{"compound": "NbW3S8", "space_group": "Pmm2", "method": "GFN1-xTB (tight binding)", "V/N [Å³ per atom]": 17}
{"compound": "hexagonal MgSn3", "space_group": "P63/mmc, hexagonal", "method": "GGA-PBE", "V/N [Å³ per atom]": 26}
{"compound": "tetragonal indium antimonide", "space_group": "P4/mmm, tetragonal", "method": "r²SCAN", "V/N [Å³ per atom]": 29, "expt.": "InSb (F-43m): volume = 34.12 Å³/atom (diffraction)"}
{"compound": "orthorhombic ZrMo3S8", "space_group": "Pmm2, orthorhombic", "system": "ε_biax = +2.4% in the (010) plane", "method": "PBE+D3(BJ)", "V/N [Å³ per atom]": 19}
{"compound": "VMoGeSi3", "space_group": "Amm2", "method": "GGA-PBEsol", "V/N [Å³ per atom]": 13}
{"compound": "ScGaO3", "space_group": "P63/mmc", "system": "+2% uniaxial strain along [0001]", "method": "MACE-MPA-0 (machine-learned potential)", "V/N [Å³ per atom]": 11}
{"compound": "cubic CuCr4VS8", "space_group": "F-43m, cubic", "method": "SevenNet-l3i5 (machine-learned potential)", "remark": "not the ground state", "V/N [Å³ per atom]": 18}
{"compound": "monoclinic TaNbO5", "space_group": "Pm, monoclinic", "system": "at a pressure of 6 GPa", "method": "GGA-PBE", "V/N [Å³ per atom]": 14}
{"compound": "cubic LaZn", "space_group": "Pm-3m, cubic", "method": "GGA-PBEsol", "V/N [Å³ per atom]": 25, "expt.": "volume = 26.37 Å³/atom (diffraction)"}
{"compound": "CsBr", "space_group": "F-43m", "method": "r²SCAN+D3(BJ)", "V/N [Å³ per atom]": 67}
{"compound": "orthorhombic W2MoSi6", "space_group": "C222, orthorhombic", "system": "ε_biax = +2.4% in the (100) plane", "method": "GGA-PBEsol", "V/N [Å³ per atom]": 14}
{"compound": "In2GaPSb2", "space_group": "I-4m2", "system": "-1% uniaxial strain along [001]", "method": "r²SCAN", "V/N [Å³ per atom]": 30}